Simulation summary

DFT (PBEsol) gives VFe<sub>5</sub>S<sub>8</sub> in Pm, no. 6 a density of states within about 0.4 eV of the Fermi level of 0.737 states/eV per atom.
DD-RSH-CAM predicts that BaCa3Te4 in Cmmm has a theoretical smallest direct gap of 2.542 eV.
r2SCAN meta-GGA gives Zr<sub>8</sub>In<sub>4</sub>Cd<sub>3</sub>Ga in I4/mmm, no. 139 a density of states within about 0.4 eV of the Fermi level of 0.693 states/eV per atom.
PBEsol+D3(BJ) predicts that orthorhombic mercuric oxide (+1.5% [100] uniaxial strain) (remark: doubtful: it relaxed to a cell whose proportions differ from the given one's by over 8%) has a lowest optical phonon at the zone centre (negative if imaginary) of 43.36 cm⁻¹.
PET-MAD-S 1.6 (machine-learned potential) predicts that ScPt<sub>2</sub>Zn in Fm-3m, no. 225 has a lowest optical phonon at the zone centre (negative if imaginary) of 81.75 cm⁻¹.
MACE-MPA-0 (machine-learned potential) predicts that MnCo<sub>2</sub>Ni<sub>8</sub> in C2/m, no. 12 has a formation energy of 0.0 eV/atom.
r2SCAN meta-GGA gives Y<sub>12</sub>AlSn<sub>3</sub> in P4/mmm, no. 123 (+1.12% shear deformation between [110] and [001]) a density of states within about 0.4 eV of the Fermi level of 1.272 states/eV per atom, an energy relative to the unstrained cell of 0.370 meV/atom and a shear stress of 0.372 GPa.
HISS gives Cu<sub>9</sub>AuSn<sub>2</sub> in P4/mmm, no. 123 a density of states within about 0.4 eV of the Fermi level of 0.211 states/eV per atom.
PBEsol+DMFT predicts that La<sub>2</sub>Pd<sub>3</sub>ZnSb<sub>4</sub> in P-4m2, no. 115 (in the unit cell of La<sub>2</sub>Ni<sub>3</sub>ZnSb<sub>4</sub>) has a largest lasting moment of a d shell in the paramagnet of 0.000 μB, a largest instantaneous moment of a d shell of 0.698 μB and a mass enhancement of the quasiparticles of 1.004.
GLLB-SC gives aluminum chloride in P2<sub>1</sub>/c, no. 14 (under an applied pressure of 8 GPa) a mean electron effective mass of 0.80 m_e.
MACE-MPA-0 (machine-learned potential) gives NbAlF<sub>5</sub> in Immm, no. 71 a volume of 14 Å³/atom.
PET-OMAD-S+D3(BJ) (machine-learned potential) gives C<sub>13</sub>H<sub>16</sub>Ru in P-1, no. 2 (under an applied pressure of 8 GPa) a volume of 6 Å³/atom. Experiment gives C13H16Ru (P-1) at ambient pressure a volume of 8.54 Å³/atom (100 K, diffraction).